How well do first-principles methods describe Na3LuSi2O7 (P63/m)?

### Volume
| source | value | notes |
|---|---|---|
| DFT (r2SCAN) | 13.24 Å³/atom | calculated |
| lab | 13.41 Å³/atom | diffraction |